With PET-OMat-S (machine-learned potential), we obtain for KAgVF6 (potassium silver vanadium fluoride) in F-43m a shear modulus (Hill average) of 10.54 GPa, a Young's modulus (Hill average) of 28.82 GPa, an elastic constant C11 of 57.52 GPa, an elastic constant C12 of 25.29 GPa, an elastic constant C44 of 7.89 GPa and a Poisson's ratio (Hill average) of 0.367.
With MEAM (force field), we obtain for intermetallic Mn3FeCo12 in P4/mmm a shear modulus (Hill average) of 75.30 GPa, a Young's modulus (Hill average) of 200.1 GPa, an elastic constant C11 of 263.5 GPa, an elastic constant C12 of 162.6 GPa, an elastic constant C13 of 159.6 GPa and an elastic constant C33 of 263.2 GPa.
Calculations on CsAgO in Cmcm with MACE-MPA-0+D3(BJ) (machine-learned potential) yield a shear modulus (Hill average) of 7.00 GPa, a Young's modulus (Hill average) of 19.15 GPa, a Poisson's ratio (Hill average) of 0.367, a longitudinal speed of sound in a polycrystal of 2.631 km/s, a transverse speed of sound in a polycrystal of 1.205 km/s and an elastic Debye temperature of 130.9 K.
With MACE-MPA-0 (machine-learned potential), we obtain for PtSr2O2S2 in I4/mmm a shear modulus (Hill average) of 24.91 GPa, a Young's modulus (Hill average) of 66.73 GPa, an elastic constant C11 of 121.7 GPa, an elastic constant C12 of 95.37 GPa, an elastic constant C13 of 29.12 GPa and an elastic constant C33 of 99.34 GPa.
Calculations on NaCl-type lithium bromide with PET-OMAD-S+D3(BJ) (machine-learned potential) yield a shear modulus (Hill average) of 22.37 GPa, a Young's modulus (Hill average) of 53.98 GPa, an elastic constant C11 of 62.59 GPa, an elastic constant C12 of 14.64 GPa, an elastic constant C44 of 21.36 GPa and a Poisson's ratio (Hill average) of 0.206. In the lab, it shows a shear modulus of 15.02 GPa (NaCl structure, polycrystal, 298 K, Voigt-Reuss-Hill average of single-crystal constants, from single-crystal elastic constants), a Young's modulus of 37.67 GPa (NaCl structure, polycrystal, 298 K, Voigt-Reuss-Hill average of single-crystal constants, from single-crystal elastic constants), a C11 of 39.2 GPa (NaCl type, single crystal, 300 K, adiabatic), a C12 of 18.9 GPa (300 K), a C44 of 18.85 GPa (300 K) and a Poisson's ratio of 0.256 (298 K, isotropic value quoted from compiled elastic data).
Calculations on Cu3MnSb2 (copper manganese antimonide) in P4mm with MACE-MPA-0 (machine-learned potential) yield a shear modulus (Hill average) of 25.82 GPa, a Young's modulus (Hill average) of 68.99 GPa, an elastic constant C11 of 102.8 GPa, an elastic constant C12 of 37.96 GPa, an elastic constant C13 of 60.59 GPa and an elastic constant C33 of 116.2 GPa.
Calculations on In2AlP2As in P3m1 with PET-OMat-S (machine-learned potential) yield a shear modulus (Hill average) of 31.80 GPa, a Young's modulus (Hill average) of 81.14 GPa, an elastic constant C11 of 106.8 GPa, an elastic constant C12 of 38.81 GPa, an elastic constant C13 of 32.68 GPa and an elastic constant C33 of 120.7 GPa.
With PET-OMat-S (machine-learned potential), we obtain for intermetallic CoCuAl2 in P4/mmm a shear modulus (Hill average) of 66.73 GPa, a Young's modulus (Hill average) of 172.8 GPa, an elastic constant C11 of 194.2 GPa, an elastic constant C12 of 115.6 GPa, an elastic constant C13 of 120.8 GPa and an elastic constant C33 of 164.2 GPa.
With EAM (force field), we obtain for intermetallic TiCu in P-6m2 (remark: doubtful: it relaxed to a cell whose proportions differ from the given one's by over 8%) a shear modulus (Hill average) of 33.45 GPa, a Young's modulus (Hill average) of 89.95 GPa, an elastic constant C11 of 137.1 GPa, an elastic constant C12 of 93.71 GPa, an elastic constant C13 of 55.75 GPa and an elastic constant C33 of 184.5 GPa. In the lab, TiCu (amorphous) shows a Young's modulus of 96.7 GPa (293 K).
Calculations on ordered RuPtGe0.5Si1.5 in Pm with SevenNet-0 (machine-learned potential) yield a shear modulus (Hill average) of 33.81 GPa, a Young's modulus (Hill average) of 92.62 GPa, a Poisson's ratio (Hill average) of 0.370, a longitudinal speed of sound in a polycrystal of 3.964 km/s, a transverse speed of sound in a polycrystal of 1.803 km/s and an elastic Debye temperature of 245.6 K.
With PET-OMat-S (machine-learned potential), we obtain for CuCoAl in Pmmm a shear modulus (Hill average) of 57.24 GPa, a Young's modulus (Hill average) of 148.5 GPa, a Poisson's ratio (Hill average) of 0.297, a longitudinal speed of sound in a polycrystal of 5.841 km/s, a transverse speed of sound in a polycrystal of 3.137 km/s and an elastic Debye temperature of 430.4 K.
With MACE-MPA-0 (machine-learned potential), we obtain for WVO4 (tungsten vanadium oxide) in Cmmm (remark: doubtful: it relaxed to a cell whose proportions differ from the given one's by over 8%) a shear modulus (Hill average) of 75.20 GPa, a Young's modulus (Hill average) of 198.8 GPa, a Poisson's ratio (Hill average) of 0.322, a longitudinal speed of sound in a polycrystal of 6.324 km/s, a transverse speed of sound in a polycrystal of 3.241 km/s and an elastic Debye temperature of 478.1 K.
Calculations on SnSrTi2O6 (tin strontium titanium oxide) in Amm2 with MACE-MPA-0 (machine-learned potential) yield a shear modulus (Hill average) of 42.90 GPa, a Young's modulus (Hill average) of 106.8 GPa, a Poisson's ratio (Hill average) of 0.245, a longitudinal speed of sound in a polycrystal of 5.214 km/s, a transverse speed of sound in a polycrystal of 3.029 km/s and an elastic Debye temperature of 413.8 K.
Calculations on YSc4InN6 (yttrium scandium indium nitride) in C2/m with PET-OMAD-S (machine-learned potential) yield a shear modulus (Hill average) of 123.8 GPa, a Young's modulus (Hill average) of 304.3 GPa, a Poisson's ratio (Hill average) of 0.229, a longitudinal speed of sound in a polycrystal of 8.049 km/s, a transverse speed of sound in a polycrystal of 4.775 km/s and an elastic Debye temperature of 689.4 K.
Calculations on HfZr2N3 (hafnium zirconium nitride) in P-3m1 with PET-OMat-S (machine-learned potential) yield a shear modulus (Hill average) of 131.8 GPa, a Young's modulus (Hill average) of 334.2 GPa, an elastic constant C11 of 407.4 GPa, an elastic constant C12 of 143.9 GPa, an elastic constant C13 of 172.0 GPa and an elastic constant C33 of 372.3 GPa.
With SevenNet-0 (machine-learned potential), we obtain for Co2PtSi6 (cobalt platinum silicide) in P-3m1 a shear modulus (Hill average) of 19.84 GPa, a Young's modulus (Hill average) of 57.22 GPa, an elastic constant C11 of 192.2 GPa, an elastic constant C12 of 154.3 GPa, an elastic constant C13 of 145.1 GPa and an elastic constant C33 of 197.8 GPa.